Calculated properties

In3GaP2As2 [P-4m2] by PBEsol => elastic constant C33 92.70 GPa, elastic constant C44 41.37 GPa, Poisson's ratio (Hill average) 0.284, Vickers hardness (empirical estimate) 4.827 GPa, longitudinal speed of sound in a polycrystal 4.543 km/s, transverse speed of sound in a polycrystal 2.497 km/s
AlN by r2SCAN => elastic constant C33 387.9 GPa, elastic constant C44 124.4 GPa, Poisson's ratio (Hill average) 0.239, Vickers hardness (empirical estimate) 20.24 GPa, longitudinal speed of sound in a polycrystal 10.92 km/s, transverse speed of sound in a polycrystal 6.395 km/s [expt.: C33 = 395 GPa (wurtzite), C44 = 125 GPa, Poisson's ratio = 0.24 (ceramic), Knoop hardness = 12 GPa (295 K), longitudinal speed of sound = 10.79 km/s (ceramic, average over several tests, plate impact tests), transverse speed of sound = 6.396 km/s (single crystal, average of measured single-crystal elastic constants)]